Simulation summary

We ran LDA (VWN) on LiZrRuSb [No. 216] and found that its theoretical minimum direct energy gap is 1.765 eV. In experiments on YTaO4 (C2/c), the band gap is 5.0 eV (transmittance). When YTaO$_4$ [No. 12] is calculated with rev-vdW-DF2, the theoretical minimum direct energy gap is 4.422 eV.